aluminum tantalate (P1, triclinic) by r²SCAN → formation energy from the elements -3.1 eV/atom
AlB₅P₆ (P6̄2m, hexagonal), P = 6 GPa by PBE+D3(BJ) → computed E_gap 0.0 eV
Ga2SeS (P-6m2) by PBE+D3(BJ) → minimum optical phonon frequency ω_min at the Γ point (imaginary modes negative) 22.75 cm^-1
ilmenite-type zinc metatitanate by HSE → computed direct gap Eg,dir 4.772 eV; vs lab value: band gap = 3.1 eV
TiMoRu2 (P4/mmm) by MACE-MPA-0 (machine-learned potential) → compression modulus 261 GPa
lanthanum aluminate (Imma, orthorhombic), -3% biaxial strain parallel to (001) by GGA-PBEsol → volume per atom 10 Å3/atom; vs lab value: unstrained LaAlO3 (Pm-3m): volume = 11.11 Å³/atom (diffraction)
TaSiC₂ (P6₃mc, hexagonal) by r²SCAN (remark: doubtful: it includes the strain energy of another functional's geometry) → formation energy from the elements 0.0 eV/atom
Ni2CuSn (Ama2) by GGA-PBEsol → length of lattice vector a 4.240 Å, cell parameter along the b axis 9.216 Å, length of lattice vector c 5.253 Å, theoretical density 9.698 g/cm3, average nearest-neighbor distance ⟨dNN⟩ 2.531 Å, shortest Cu–neighbor distance in the first coordination shell 2.504 Å
SnGeO2 (Cm) by rev-vdW-DF2 → length of lattice vector a 4.879 Å, cell parameter along the b axis 4.704 Å, length of lattice vector c 11.59 Å, theoretical density 5.576 g/cm3, average nearest-neighbor distance ⟨dNN⟩ 1.988 Å, lattice parameter β (conventional cell) 90.39 °
BiSb₅Se₉, two-dimensional (2D) nanosheet, uniaxially strained in-plane by +2.4%, normal to a shortest lattice vector by LAK → ionization potential 5.5 eV
magnesium tin nitride (I4̄2d, tetragonal) by GGA-PBEsol → theoretical density 5.091 g/cm3, average nearest-neighbor distance ⟨dNN⟩ 2.080 Å, length of lattice vector a 4.832 Å, length of lattice vector c 9.556 Å, average of the 4 shortest interatomic distances from the Sn site 2.075 Å
SnWO₅ (Pmc2₁, orthorhombic) by GGA-PBEsol → volume per atom 16 Å3/atom
CsCl-type LuHg (Pm-3m) by r²SCAN → volume per atom 24 Å3/atom; vs lab value: volume = 23.46 Å³/atom (diffraction)
RhPtCuAl (F4̄3m, cubic), P = 3 GPa by LDA (VWN)+SOC → density of states within about 0.2 eV of the Fermi energy 0.681 states/eV per atom, avg. Fermi velocity vF 3.758 10⁵ m/s
In2GaSb3 (C222) by PBE+D3 → computed E_gap 0.0 eV
cubic CaRuO3 (Pm-3m), on the lattice of SrRuO3 by rSCAN → magnetic moment 0.4 μ_B/atom